Simulation summary

We ran G₀W₀@r2SCAN on Al3 C3 Sc1 (P63/mmc, hexagonal) (start: r²SCAN) and found that its G0W0-corrected r2SCAN minimum direct band gap is 2.46 eV and its energy difference between the lowest direct and fundamental quasiparticle gaps (G₀W₀, r²SCAN starting point) is 1.48 eV.

When As1 B3 P2 (Cmc21, orthorhombic) (start: r²SCAN) is calculated with G₀W₀@r2SCAN, the G0W0-corrected r2SCAN minimum direct band gap is 1.86 eV and the energy difference between the lowest direct and fundamental quasiparticle gaps (G₀W₀, r²SCAN starting point) is 0.00 eV.

We ran G₀W₀@r2SCAN on Li2Mg2Hf3N6 (R-3m) (start: r²SCAN) and found that its G0W0-corrected r2SCAN minimum direct band gap is 3.52 eV and its energy difference between the lowest direct and fundamental quasiparticle gaps (G₀W₀, r²SCAN starting point) is 0.87 eV.

In experiments on Ge1 O3 Sr1 (Pm-3m), the smallest direct gap is 3.5 eV (cubic perovskite). We ran G₀W₀@r2SCAN on Ge1 O3 Sr1 (Pm-3m, cubic) (start: r²SCAN) and found that its G0W0-corrected r2SCAN minimum direct band gap is 3.32 eV and its energy difference between the lowest direct and fundamental quasiparticle gaps (G₀W₀, r²SCAN starting point) is 0.74 eV.

We ran G₀W₀@r2SCAN on Ba2 O8 Re1 V1 (I-4, tetragonal) and found that its G0W0-corrected r2SCAN minimum direct band gap is 4.26 eV and its energy difference between the lowest direct and fundamental quasiparticle gaps (G₀W₀, r²SCAN starting point) is 0.02 eV.

We ran G₀W₀@r2SCAN on corundum-type Lu2S3 and found that its G0W0-corrected r2SCAN minimum direct band gap is 4.43 eV and its energy difference between the lowest direct and fundamental quasiparticle gaps (G₀W₀, r²SCAN starting point) is 0.36 eV.

When KErS2 (R-3m) (start: r²SCAN) is calculated with G₀W₀@r2SCAN (remark: 4f levels left out), the G0W0-corrected r2SCAN minimum direct band gap is 5.02 eV and the energy difference between the lowest direct and fundamental quasiparticle gaps (G₀W₀, r²SCAN starting point) is 0.86 eV.

We ran G₀W₀@r2SCAN on MoOF4 (I4) and found that its G0W0-corrected r2SCAN minimum direct band gap is 7.15 eV and its energy difference between the lowest direct and fundamental quasiparticle gaps (G₀W₀, r²SCAN starting point) is 0.12 eV.